At the PET-OMAD-S (machine-learned potential) level, Mg7SeTe6 (R-3m) shows a shear modulus (Hill average) of 30.88 GPa, a Young's modulus (Hill average) of 76.80 GPa, an elastic constant C11 of 87.71 GPa, an elastic constant C12 of 28.40 GPa, an elastic constant C13 of 32.22 GPa and an elastic constant C33 of 87.69 GPa.

In experiments on BP (F-43m), the shear modulus is 157 GPa (polycrystal, derived from nanoindentation modulus and X-ray bulk modulus) and the Young's modulus is 324 GPa. At the GFN1-xTB (tight binding) level, BP (boron phosphide) (P6_3/mmc) shows a shear modulus (Hill average) of 39.00 GPa, a Young's modulus (Hill average) of 100.0 GPa, an elastic constant C11 of 414.4 GPa, an elastic constant C12 of 159.8 GPa, an elastic constant C13 of 2.48 GPa and an elastic constant C33 of 23.37 GPa.

When Mg2GeO4 (spinel, Fd-3m) is measured, the shear modulus is 110 GPa (single crystal, 298 K). At the MACE-MPA-0 (machine-learned potential) level, Mg2GeO4 (magnesium orthogermanate) (P-3m1) shows a shear modulus (Hill average) of 57.10 GPa, a Young's modulus (Hill average) of 145.6 GPa, an elastic constant C11 of 159.9 GPa, an elastic constant C12 of 72.62 GPa, an elastic constant C13 of 56.80 GPa and an elastic constant C33 of 308.1 GPa.

According to PET-OMat-S+D3(BJ) (machine-learned potential), HScO2 (Pa-3) has a shear modulus (Hill average) of 84.17 GPa, a Young's modulus (Hill average) of 217.2 GPa, an elastic constant C11 of 295.4 GPa, an elastic constant C12 of 110.7 GPa, an elastic constant C44 of 79.11 GPa and a Poisson's ratio (Hill average) of 0.290.

Measurements on CoAl (Pm-3m) find a Young's modulus of 294 GPa (B2). According to SevenNet-l3i5 (machine-learned potential), B2 cobalt aluminide has a shear modulus (Hill average) of 86.69 GPa, a Young's modulus (Hill average) of 224.6 GPa, an elastic constant C11 of 257.8 GPa, an elastic constant C12 of 145.3 GPa, an elastic constant C44 of 115.9 GPa and a Poisson's ratio (Hill average) of 0.295.

As measured, WSe2 (P63/mmc) has a Young's modulus of 258.6 GPa (monolayer). At the GFN1-xTB (tight binding) level, 3R-WSe2 (R3m) shows a shear modulus (Hill average) of 39.40 GPa, a Young's modulus (Hill average) of 95.01 GPa, an elastic constant C11 of 183.5 GPa, an elastic constant C12 of 25.00 GPa and an elastic constant C13 of 13.80 GPa.

According to MACE-MPA-0 (machine-learned potential), cesium tin(IV) iodide double perovskite has a shear modulus (Hill average) of 3.32 GPa, a Young's modulus (Hill average) of 8.88 GPa, an elastic constant C11 of 11.89 GPa, an elastic constant C12 of 7.68 GPa, an elastic constant C44 of 4.51 GPa and a Poisson's ratio (Hill average) of 0.337.

According to SevenNet-0 (machine-learned potential), Y2Si3P4O3 (P-42_1m) has a shear modulus (Hill average) of 27.97 GPa, a Young's modulus (Hill average) of 75.19 GPa, an elastic constant C11 of 121.5 GPa, an elastic constant C12 of 65.94 GPa, an elastic constant C13 of 59.68 GPa and an elastic constant C33 of 111.8 GPa.

According to PET-OMat-S (machine-learned potential), AlCu2Ni (P2/m) has a shear modulus (Hill average) of 52.87 GPa, a Young's modulus (Hill average) of 141.9 GPa, a Poisson's ratio (Hill average) of 0.342, a longitudinal speed of sound in a polycrystal of 5.471 km/s, a transverse speed of sound in a polycrystal of 2.684 km/s and an elastic Debye temperature of 391.6 K.

At the PBEsol level, Hg6SSe2Te3 (P3m1) shows a shear modulus (Hill average) of 13.90 GPa, a Young's modulus (Hill average) of 37.90 GPa, an elastic constant C11 of 69.36 GPa, an elastic constant C12 of 36.23 GPa, an elastic constant C13 of 32.26 GPa and an elastic constant C33 of 76.36 GPa.

At the GFN1-xTB (tight binding) level, Ga3In2N5 (R3m) shows a shear modulus (Hill average) of 41.20 GPa, a Young's modulus (Hill average) of 107.2 GPa, an elastic constant C11 of 146.1 GPa, an elastic constant C12 of 59.67 GPa, an elastic constant C13 of 56.49 GPa and an elastic constant C33 of 170.9 GPa.

According to PET-OMat-S (machine-learned potential), AlFeLa2O6 (Fm-3m) (remark: not the ground state) has a shear modulus (Hill average) of 110.1 GPa, a Young's modulus (Hill average) of 270.0 GPa, an elastic constant C11 of 298.2 GPa, an elastic constant C12 of 97.76 GPa, an elastic constant C44 of 117.1 GPa and a Poisson's ratio (Hill average) of 0.227.